{"formula": "TaSiC2", "sg": "P3m1", "case": "N substituting for C (next to 3 Si and 1 Ta), 1 in 18", "xc": "DFT (PBE)", "lattice constant a [Å]": 3.200, "lattice constant c [Å]": 5.589, "mean distance from the doped site to its 4 nearest neighbours [Å]": 1.999, "change in volume per atom [%]": -0.549}
{"formula": "ordered IrAl0.25Ga0.75", "sg": "Im-3m, No. 229", "xc": "DFT (PBE)", "remark": "doubtful: it includes the strain energy of another functional's geometry", "energy of formation [eV/atom]": -0.51}
{"formula": "Co-Pd compound CoPd", "sg": "P-6m2, No. 187", "case": "(11-20) face, 4.0 Å thick film", "xc": "DFT (PBEsol)", "theoretical band gap [eV]": 0.00, "observed": "bulk Pd0.5Co0.5 (alloy): band gap = 0 eV (metallic, no gap)"}
{"formula": "ordered Al0.5Ga0.5P", "sg": "P-4m2, No. 115", "case": "N substitutional on P, on 1 of 16 sublattice sites", "xc": "revPBE+D3(BJ)", "remark": "doubtful: it includes the strain energy of another functional's geometry", "substitution energy [eV]": -0.23}
{"formula": "W4VGe3Si7", "sg": "Cm, No. 8", "case": "neutral Si vacancy defect (site 3 of 7), 30-atom supercell, elemental reference states", "xc": "r2SCAN meta-GGA", "remark": "doubtful: it includes the strain energy of another functional's geometry", "defect formation energy [eV]": 2.41}
{"formula": "α-WSi2(110) surface", "case": "11.3 Å thick film", "xc": "DFT (PBEsol)", "remark": "doubtful: it includes the strain energy of another functional's geometry", "surface energy [J/m2]": 2.55}
{"formula": "w-BN(11-20) surface", "case": "8.9 Å thick film", "xc": "DFT (PBEsol)", "theoretical smallest direct gap [eV]": 4.199, "observed": "BN (hexagonal (layered), P63/mmc): smallest direct gap = 6.42 eV (film, 300 K, photocurrent excitation spectroscopy)"}
{"formula": "scandium telluride (Sc2Te3)", "case": "sheet", "xc": "r2SCAN+rVV10", "ionization energy [eV]": 5.69}
{"formula": "Ga2In6Se6TeS", "case": "sheet", "xc": "optB86b-vdW", "remark": "doubtful", "ionization energy [eV]": 5.90}
{"formula": "Hf-Ti-Au-Zn compound HfTi3AuZn", "sg": "Cm, No. 8", "xc": "WC", "remark": "doubtful: it includes the strain energy of another functional's geometry", "energy of mixing from Hf4AuZn and Ti4AuZn in the C2/m structure [meV/atom]": 16.73}
{"formula": "InGa2SbAs2", "sg": "P3m1", "case": "neutral Sb vacancy, 24-atom cell, from the pure elements", "xc": "MACE-MPA-0 (machine-learned potential)", "defect formation energy [eV]": 2.16}
{"formula": "sodium tantalum niobium sulfide (Na2TaNbS6)", "sg": "R3, No. 146", "xc": "DFT (PBEsol)", "energy of formation [eV/atom]": -0.92}
{"formula": "zinc-blende AlAs", "sg": "F-43m", "case": "neutral Al-on-As antisite, 54-atom cell", "xc": "DFT (PBE)", "remark": "doubtful", "theoretical widest gap near the Fermi level [eV]": 0.520, "observed": "undoped AlAs (zincblende, F-43m): band gap = 2.15 eV (300 K, indirect)"}
{"formula": "yttrium scandium indium nitride (YSc4InN6)", "sg": "Cm, No. 8", "case": "Hf substitutional on Sc (site 3 of 4), on 1 of 8 sublattice sites", "xc": "r2SCAN meta-GGA", "lattice constant a [Å]": 16.84, "lattice constant b [Å]": 3.254, "lattice constant c [Å]": 5.632, "mean distance from the doped site to its 6 nearest neighbours [Å]": 2.239, "change in volume per atom [%]": -0.019}
{"formula": "Bi2O2Se", "sg": "I4/mmm", "case": "(101) surface, 11.1 Å film", "xc": "r2SCAN+rVV10", "ionization energy [eV]": 4.81, "observed": "Bi2O2Se (I4/mmm): ionisation energy = 5.1 eV (n-type, valence band level)"}
{"formula": "tetradymite-type Sb2SeTe2", "sg": "R-3m, No. 166", "case": "sheet, 3-layer slab", "xc": "PBE+D3(BJ)", "ionization energy [eV]": 4.62}